DFT results

SrTiO3 (strontium titanium oxide) in P63/mmc (biaxially strained by +2.4% in the (0001) plane) was studied in r2SCAN+D3(BJ), where its volume equals 12.6 Å³/atom. When unstrained SrTiO3 (Pm-3m) is measured, the volume is 11.91 Å³/atom (diffraction).

Within GGA-PBE, W3HfSe6Te2 in Pmm2 (remark: doubtful: it includes the strain energy of another functional's geometry) is found to have a formation energy of -0.48 eV/atom.

Within GGA-PBE, ZrVSi2 in Pmmm (remark: doubtful: it includes the strain energy of another functional's geometry) is found to have a formation energy of -0.33 eV/atom.

WHfCAl in R3m (with the lattice vectors of WTiCAl) was studied in GGA-PBE, where its lowest optical phonon at the zone centre (negative if imaginary) equals 130.8 cm⁻¹.

Mg3ZnO4 in Pm-3m was studied in GGA-PBEsol, where its density equals 4.439 g/cm³, its mean distance to the nearest neighbour equals 2.115 Å, its lattice constant a equals 4.230 Å and its shortest distance from Zn to another atom equals 2.115 Å.

Mg2PI in R3m was studied in HSE06@PBE, where its theoretical band gap equals 1.97 eV.

Within MACE-MPA-0 (machine-learned potential), ScGaAl2O6 (scandium gallium aluminum oxide) in P-3m1 is found to have a shear modulus (Hill average) of 96.97 GPa, a Young's modulus (Hill average) of 249.2 GPa, an elastic constant C11 of 310.4 GPa, an elastic constant C12 of 156.2 GPa, an elastic constant C13 of 126.9 GPa and an elastic constant C33 of 300.4 GPa.

Within GW (G₀W₀@PBE), GaScN2 (gallium scandium nitride) in R-3m is found to have a theoretical band gap of 2.58 eV.